We ran BLYP on BaMn2As2 [I4/mmm] (remark: in its own antiferromagnetic order) and found that its magnetic moment per atom is 0.0 μ_B/atom.
We ran vdW-DF2 on orthorhombic EuF$_3$ and found that its magnetic moment per atom is 1.5 μ_B/atom.
When RbFeMo$_2$O$_8$ [No. 164] is calculated with r2SCANh (remark: in its own antiferromagnetic order), the magnetic moment per atom is 0.0 μ_B/atom.
We ran DFT (LDA) on Ba$_2$BiFeS$_5$ [No. 62] (remark: in its own antiferromagnetic order) and found that its magnetic moment per atom is 0.0 μ_B/atom.
We ran vdW-DF2 on L21 Pd$_2$MnSn and found that its magnetic moment per atom is 1.1 μ_B/atom. Experiment gives Pd2MnSn (Fm-3m) a saturation moment per atom of 1.058 μB (saturation magnetisation).
When C14 NbFe$_2$ is calculated with DFT-r2SCAN, the magnetic moment per atom is 1.5 μ_B/atom.
We ran BLYP on EuMg$_2$Sb$_2$ [No. 164] and found that its magnetic moment per atom is 1.4 μ_B/atom. Experiment gives EuMg2Sb2 (P-3m1) a saturation moment per atom of 1.4 μB (trigonal CaAl2Si2-type, single crystal, in a saturating field, 1.8 K, isothermal magnetization up to 5.5 T).
When Ni$_2$Mo$_3$O$_8$ [No. 186] is calculated with revTPSS, the magnetic moment per atom is 0.3 μ_B/atom.